First-principles data

| crystal | symmetry | system | method | remark | volume [Å³ per atom] | measured |
|---|---|---|---|---|---|---|
| WMoO6 | P21/m, monoclinic | - | SevenNet-0 (machine-learned potential) | - | 14.5 | - |
| Li2HgGeO4 | C2221 | - | DFT (PBEsol) | - | 12.6 | - |
| rock-salt SnS | Fm-3m, cubic | - | DFT (PBEsol) | - | 23.7 | volume 24.39 Å³/atom (diffraction) |
| NaPbI3 | Pm-3m, cubic | - | PET-OMat-S (machine-learned potential) | - | 50.9 | - |
| inverse trirutile Cr2TeO6 | - | (001) in-plane biaxial strain of +1.5% | MACE-MPA-0 (machine-learned potential) | not the ground state | 11.1 | unstrained Cr2TeO6 (P42/mnm): volume 10.35 Å³/atom (diffraction) |
| rock-salt InSb | Fm-3m | +0.5% uniaxial strain along [111] | PET-MAD-S 1.6 (machine-learned potential) | - | 28.1 | unstrained InSb (F-43m): volume 34.12 Å³/atom (diffraction) |
| stannite-type Cu2CoSiS4 | - | (001) in-plane biaxial strain of -0.8% | r2SCAN meta-GGA | - | 17.4 | unstrained Cu2CoSiS4 (I-42m): volume 17.87 Å³/atom (diffraction) |
| Mo3ReS5Se3 | P3m1, trigonal | +1% axial strain in the [1-100] direction | PBE+D3(BJ) | - | 18.3 | - |
| Mo3InSe3 | P63/m, hexagonal | (0001) in-plane biaxial strain of -2% | DFT (PBEsol) | - | 20.4 | - |
| Cs | Im-3m, cubic | (111) in-plane biaxial strain of +3% | PBE+SOC | - | 85.9 | unstrained Cs (Im-3m): volume 111.66 Å³/atom (78 K, diffraction) |
| AuSbO2 | R-3m | at 2.5 GPa | MACE-MPA-0 (machine-learned potential) | - | 17.1 | - |
| Al3P2As | C222, orthorhombic | - | PET-OMat-S (machine-learned potential) | - | 21.7 | - |
| Mn2PAs | Pmc21, orthorhombic | (001) in-plane biaxial strain of +0.75% | DFT (PBE) | - | 13.2 | - |
| MnPt | P4/mmm, tetragonal | - | DFT (PBE) | doubtful: the run may have ended in a false, metastable or unconverged electronic or spin state | 14.9 | volume 14.66 Å³/atom (diffraction) |
| TaTiSi | F-43m, cubic | - | MS2 | - | 19.1 | - |
| Pu2C3-type Y2C3 | - | (001) in-plane biaxial strain of +1.5% | DFT (PBEsol) | - | 13.8 | - |
| ZrCoBi | F-43m, cubic | - | DFT (PBE) | - | 20.0 | - |
| TiIrSi2 | Pmn21, orthorhombic | - | DFT (PBE) | - | 14.3 | - |
| SnSeTe | P3m1, trigonal | - | rev-vdW-DF2 | - | 29.0 | - |
| RbI | P63/mmc, hexagonal | pressure 1 GPa, wurtzite (B4) input structure | DFT (PBEsol) | - | 55.1 | RbI (Fm-3m) at ambient pressure: volume 49.47 Å³/atom (diffraction) |
| SrMg2Bi2 | P-3m1, trigonal | - | PET-OMAD-S+D3(BJ) (machine-learned potential) | - | 29.7 | - |
| CoAg | P63/mmc, hexagonal | - | MACE-MPA-0 (machine-learned potential) | - | 14.7 | - |
| TaCo2Ag | P4/mmm, tetragonal | - | vdW-DF-cx | - | 13.3 | - |
| CaSrHf2O6 | P4/mmm, tetragonal | pressure: 10 GPa | MACE-MPA-0 (machine-learned potential) | - | 13.3 | - |